First-principles data

According to PET-MAD-S 1.6 (machine-learned potential), a substitutional phosphorus impurity at the nitrogen site (P_N) in hexagonal Zr₃GaN₂ in P6₃/mmc, no. 194 (on 1 of 12 sublattice sites) has a substitution energy E_sub of 2.41 eV.

At the hybrid DFT (HSE06) level, monoclinic Ba₂Sr₄N₃H₃ in C2/m, no. 12 shows an avg. distance from Ba to its 6 NNs of 2.830 Å and an avg. distance from Sr to its 6 NNs of 2.726 Å.

At the N12 level, orthorhombic Co₂NiCuAl₄ in Pmm2, no. 25 shows a density of states N(E) averaged over approximately EF ± 0.4 eV of 0.418 states/eV per atom.

At the DFT (r2SCAN) level, the (0001) face of hexagonal TaRu₃ in P6₃/mmc, no. 194 (slab thickness = 8.7 Å) shows a theoretical electronic band gap of 0.00 eV.

At the hybrid DFT (HSE06) level, a substitutional silicon impurity at the arsenic site (Si_As) (next to 3 Al and 1 B) in trigonal AlB₂As₃ in P3m1, no. 156 (on 1 of 27 sublattice sites) shows a theoretical widest gap in the density of states around EF of 0.478 eV and a theoretical HOMO-LUMO gap of 0.000 eV.

At the DFT (r2SCAN) level, Ga substituting for Ge (5-fold site) in La3Pd4Ge4 in C2/m (1 in 12) shows a unit cell dimension a of 6.126 Å, a lattice parameter b of 25.24 Å, a c-axis length of 4.240 Å, a doped-site bond distance d_avg, averaged over the 5 nearest neighbours of 2.543 Å and a change in average atomic volume of -0.054 %.

According to DFT (r2SCAN), rhombohedral Zr₃N₂ in R-3c, no. 167 has a density of states N(E) averaged over approximately EF ± 0.4 eV of 0.474 states/eV per atom.

At the TM level, the (101) face of tetragonal AgAl₈ in I4/mmm, no. 139 (slab thickness = 10.9 Å) (remark: doubtful: it includes the strain energy of another functional's geometry) shows a specific surface energy of 1.36 J m-2.

According to DFT (r2SCAN), monoclinic Co₃RhPt₂Al₈ in Cm, no. 8 has a mean atomic volume of 13.8 Å^3/atom.

According to DFT (PBEsol), rhombohedral LiFeHfTiO₆ in R3, no. 146 has a polycrystalline shear wave velocity of 3.073 km s⁻¹ and an elastic-constant Debye temperature TD of 466.6 K.

According to vdW-DF3-opt2, a neutral tantalum vacancy (Vac_Ta) (next to 6 Ge, 7 Ta and 1 V) in orthorhombic Ta₉VGe₆ in Amm2, no. 38 (32-atom supercell) has a density of states N(E) averaged over approximately EF ± 0.4 eV of 0.574 states/eV per atom.

According to DFT (r2SCAN), a neutral native iridium interstitial (Irᵢ) in monoclinic Ba₂Ir₃O₈ in C2/m, no. 12 (26-atom supercell) (remark: doubtful: the average over energy may be far from the value at the Fermi level itself, and can even change the other way) has a density of states N(E) averaged over approximately EF ± 0.4 eV of 0.408 states/eV per atom.

According to r2SCAN+D3(BJ), neutral oxygen at an interstitial site (Oᵢ) in monoclinic In₇GaSe₇S in Pm, no. 6 (32-atom supercell) has a max. displacement of host atoms of 0.623 Å.

At the v2-sregTM level, orthorhombic CaCuO₂ in Cmmm, no. 65 shows a theoretical electronic band gap of 0.00 eV. Experimentally, CaCuO2 (P4/mmm) has a band gap of 1.5 eV.

At the DFT (PBEsol) level, a substitutional cadmium impurity at the gallium site (Cd_Ga) in cubic Fe₃Ga in Pm-3n, no. 223 (on 1 of 8 sublattice sites) shows a density of states N(E) averaged over approximately EF ± 0.4 eV of 0.743 states/eV per atom, a spin polarisation in the vicinity of the Fermi level of -11.29 %, a total magnetization of the cell of 52.06 μB and a maximum local spin moment of 2.280 μB.

At the DFT (PBEsol) level, Ge substituting for Si in LiGaSi2O6 in C2/c (1 in 8) shows a substitution energy E_sub of 3.63 eV.

According to DFT (r2SCAN), a substitutional sodium impurity at the strontium site (Na_Sr) (next to 6 Au and 12 Pd) in orthorhombic Sr₂Pd₅Au₅ in Pmmm, no. 47 (on 1 of 4 sublattice sites) has a unit cell dimension a of 4.492 Å, a lattice parameter b of 5.498 Å, a c-axis length of 9.572 Å, a doped-site bond distance d_avg, averaged over the 18 nearest neighbours of 3.398 Å and a change in average atomic volume of -1.185 %.

According to DFT (PBEsol), a neutral platinum vacancy (V_Pt) (next to 4 Pt and 8 Ti) in orthorhombic Ti₅Pt₃ in Cmmm, no. 65 (32-atom supercell) has a density of states N(E) averaged over approximately EF ± 0.4 eV of 1.353 states/eV per atom.

According to MACE-MPA-0 (machine-learned potential), TaRuSi in P21/m has a GH of 79.79 GPa, a Young's modulus E in the Hill approximation of 212.9 GPa, a polycrystalline Poisson's ratio ν (Hill average) of 0.334, a polycrystalline longitudinal elastic wave velocity vl of 5.257 km s⁻¹, a polycrystalline shear wave velocity of 2.626 km s⁻¹ and an elastic-constant Debye temperature TD of 356.9 K. Experimentally, TaRuSi (orthorhombic TiFeSi type, Ima2) has a Debye temperature of 296 K (ceramic, calorimetric, low-temperature specific heat).

At the hybrid DFT (HSE06) level, the (010) face of monoclinic ZrTa₂C₃ in C2/c, no. 15 (slab thickness = 14.3 Å) shows a theoretical electronic band gap of 0.00 eV.

According to optPBE-vdW, the (010) face of monoclinic MgCu₂SiSe₃Te in Cm, no. 8 (slab thickness = 8.2 Å) has an ionization potential of 5.66 eV.

At the hybrid DFT (HSE06) level, the (010) surface of Pb3SnSe2Te2 in Cm (6.6 Å film) shows a specific surface energy of 0.37 J m-2.

According to hybrid DFT (HSE06), a neutral aluminum antisite on the antimony site (Al_Sb) (next to 3 Al and 1 Ga) in monoclinic GaAl₄PSb₄ in Cm, no. 8 (30-atom simulation cell, with respect to the elemental phases) (remark: doubtful: it includes the strain energy of another functional's geometry) has a defect formation enthalpy ΔHf of 2.86 eV.

At the PBEsol+D3(BJ) level, hexagonal ordered InTe₀.₅Se₀.₅ in P-6m2, no. 187 (remark: doubtful: it includes the strain energy of another functional's geometry) shows an E_f of -0.28 eV/atom.